Computed values

ordered Sn<sub>0.25</sub>Si<sub>0.5</sub>Ge<sub>0.25</sub>O<sub>2</sub> (C2), +2.4% uniaxial deformation along [010] / PET-OMat-S (machine-learned potential) (remark: without LO-TO splitting) / highest optical phonon frequency at Γ: 1061 cm⁻¹
cubic Rb<sub>2</sub>S, P = 2 GPa / PBEsol (remark: without LO-TO splitting) / highest optical phonon frequency at Γ: 175 cm⁻¹
cubic perovskite HfO<sub>3</sub>Sr / r2SCAN (remark: without LO-TO splitting) / highest optical phonon frequency at Γ: 589 cm⁻¹
wurtzite SZn, uniaxially strained by -3% along [11-20], zero transverse strain / PBEsol (remark: without LO-TO splitting) / highest optical phonon frequency at Γ: 349 cm⁻¹ [experiment: unstrained SZn (F-43m): highest zone-centre phonon 277 cm⁻¹ (Raman scattering at room temperature)]
SeTeW, 2D slab, +1.5% uniaxial strain along the shortest lattice vector / Stillinger-Weber (force field) (remark: without LO-TO splitting) / highest optical phonon frequency at Γ: 343 cm⁻¹
F<sub>4</sub>FeMg (Cmmm), -0.75% uniaxial deformation along [001] / PET-OMat-S (machine-learned potential) (remark: without LO-TO splitting) / highest optical phonon frequency at Γ: 483 cm⁻¹
Ge<sub>5</sub>Si (P3m1), -1% (0001) biaxial strain / Tersoff (force field) (remark: without LO-TO splitting) / highest optical phonon frequency at Γ: 434 cm⁻¹
ordered Hg<sub>0.5</sub>Zn<sub>0.5</sub>S<sub>0.5</sub>Te<sub>0.5</sub> (P3m1), P = 6 GPa / Stillinger-Weber (force field) (remark: without LO-TO splitting) / highest optical phonon frequency at Γ: 443 cm⁻¹
ordered Ge<sub>2</sub>PBr<sub>0.5</sub>I<sub>0.5</sub> (Cm) / PET-MAD-S 1.6 (machine-learned potential) (remark: without LO-TO splitting) / highest optical phonon frequency at Γ: 282 cm⁻¹
Hf<sub>2</sub>Li<sub>6</sub>Se<sub>7</sub> (C2/c) / SevenNet-0 (machine-learned potential) (remark: without LO-TO splitting) / highest optical phonon frequency at Γ: 301 cm⁻¹
AlCuNi (I-4m2) / MACE-MPA-0 (machine-learned potential) (remark: without LO-TO splitting) / highest optical phonon frequency at Γ: 279 cm⁻¹
half-Heusler GeHfPt (F-43m) / PET-OMat-S (machine-learned potential) (remark: without LO-TO splitting) / highest optical phonon frequency at Γ: 172 cm⁻¹
ordered K<sub>0.5</sub>Na<sub>0.5</sub>I (R-3m), (0001) in-plane biaxial strain of +3%, no out-of-plane cell relaxation / PET-MAD-S 1.6 (machine-learned potential) (remark: without LO-TO splitting) / highest optical phonon frequency at Γ: 139 cm⁻¹
Lu2Si2O7 (C2/m) / PBE (remark: without LO-TO splitting) / highest optical phonon frequency at Γ: 1061 cm⁻¹
Ti (P6/mmm), +1% uniaxial strain along [11-20], other dimensions held / spline MEAM (force field) (remark: without LO-TO splitting) / highest optical phonon frequency at Γ: 212 cm⁻¹
rock salt PbS, +2.4% uniaxial deformation along [001] / PBE+SOC (remark: without LO-TO splitting) / highest optical phonon frequency at Γ: 46 cm⁻¹ [experiment: unstrained PbS (Fm-3m): highest zone-centre phonon 65 cm⁻¹ (at 300 K)]
AlHg<sub>4</sub>Sr<sub>5</sub> (P4/mmm) / SevenNet-l3i5 (machine-learned potential) (remark: without LO-TO splitting) / highest optical phonon frequency at Γ: 130 cm⁻¹
O<sub>4</sub>SiTi (F-43m) / PBE (remark: without LO-TO splitting) / highest optical phonon frequency at Γ: 1053 cm⁻¹
AgAlCoPt (F-43m) / PET-OMat-S (machine-learned potential) (remark: without LO-TO splitting) / highest optical phonon frequency at Γ: 237 cm⁻¹
BiGeSbSe<sub>4</sub> (I-4m2) / PW91 (remark: without LO-TO splitting) / highest optical phonon frequency at Γ: 132 cm⁻¹
Mn4GaAlC2 (P-6m2) / SevenNet-0 (machine-learned potential) (remark: without LO-TO splitting) / highest optical phonon frequency at Γ: 511 cm⁻¹
CuN<sub>2</sub>TlZr (P-4m2) / PET-OMat-S (machine-learned potential) (remark: without LO-TO splitting) / highest optical phonon frequency at Γ: 494 cm⁻¹
Ge<sub>3</sub>IrLa (I4mm), P = 6 GPa / PBE (remark: without LO-TO splitting) / highest optical phonon frequency at Γ: 267 cm⁻¹
cubic H<sub>2</sub>Lu, +0.75% (110) biaxial strain / PBEsol (remark: without LO-TO splitting) / highest optical phonon frequency at Γ: 1191 cm⁻¹ [experiment: unstrained H2Lu (Fm-3m): highest zone-centre phonon 1200 cm⁻¹ (powder, Raman spectroscopy)]